First-principles data

We ran HSE06 on AlSmSrO₄ (I4mm, no. 107) (remark: 4f levels left out) and found that its calculated band gap is 4.93 eV. In experiments on InCuSeS (alloy, I-42d), the band gap is 1.2 eV. We ran HSE06 on InCuSeS (I2₁2₁2₁, no. 24) and found that its calculated band gap is 1.01 eV. When Lu₄Ba₃O₉ (R3, no. 146) is calculated with r²SCAN, the electronic part of the relative permittivity at the r²SCAN level is 4.03. When SnIn₂HgP₄ (I4̄2m, no. 121) is calculated with HSE06+D3, the net spin moment is 0.00 μB/atom. We ran r²SCAN on V3AsTe3 (P63/m) and found that its V/N is 24.3 Å^3/atom. We ran the study of a defect in HSE06 (with r2SCAN's lattice and size correction) on Sn on Ga's site in CaGa2O4 (Pna21) and found that its EA − E_VBM of the defect (HSE06) is 4.10 eV, its min(ET − EV, EC − ET) for the deepest defect level in HSE06 is 0.84 eV and its EC − ED for Sn (HSE06) is 0.84 eV. When the (112̄1) facet of Ga₂Ir₃Ac (P6/mmm, no. 191) is calculated with r²SCAN, the surface energy is 1.56 J m-2. Experiment gives ZrBa2O4 (I4/mmm) a volume of 17.16 Å³/atom (diffraction). We ran r²SCAN on ZrBa₂O₄ (Pbam, no. 55) and found that its V/N is 17.0 Å^3/atom. When Bi₆SbO₁₂ (R3̄, no. 148) is calculated with PBEsol, the shear modulus of elasticity is 30 GPa and the Young's modulus E is 83 GPa. When LiSi₂N₃ (Cmc2₁, no. 36) is calculated with HSE06, the calculated smallest valence-to-conduction band separation at the same k-point is 6.97 eV. When the (101) surface of Zr2V2C3 (C2/m) is calculated with r²SCAN, the surface energy is 2.34 J m-2. When the (101̄1) facet of SnPd₂Sb (P6̄m2, no. 187) is calculated with r²SCAN, the surface energy is 0.94 J m-2.